DFT results

ordered In0.625Al0.375N (space group C2/m), C2/m ordered phase, 50% dissimilar pairs by HSE06@PBE -> theoretical min. direct gap 2.344 eV
NbVMn (space group Imma) by LDA (VWN) -> theoretical energy gap 0.00 eV
BaCdC2O6 (space group R-3m) by MACE-MPA-0 (machine-learned potential) -> elastic constant C44 11.36 GPa, Voigt-Reuss-Hill Poisson ratio ν_VRH 0.360, longitudinal sound velocity vl (polycrystalline) 4.649 km/s, polycrystalline shear wave velocity 2.174 km/s, ΘD (elastic) 299.2 K
M'-YTaO4 by DFT-LDA (remark: doubtful: it includes the strain energy of another functional's geometry) -> ΔEf -3.75 eV atom⁻¹ [experimental value: formation enthalpy -2067 kJ/mol (M' monoclinic, powder, 298 K, oxide melt solution calorimetry with literature oxide enthalpies)]
SnSi2CGe2 (space group Imm2), (001) plane strained biaxially by +2% by MACE-MPA-0 (machine-learned potential) (remark: doubtful: it relaxed to a cell whose proportions differ from the given one's by over 8%) -> strain energy 3.631 meV per atom, ⟨σ∥⟩ (tension positive) 1.479 GPa
Tl2TaNbO6 (space group P4/mmm), +3% uniaxial strain along [110] by DFT (PBEsol) -> mean atomic volume 13.3 Å³ per atom
Sc2CrFeB4 (space group Pmmn) by DFT (PBE) -> ΔEf -0.39 eV atom⁻¹
Cd3ZnS4 (space group P-43m), at 3 GPa by Stillinger-Weber (force field) -> mean atomic volume 22.5 Å³ per atom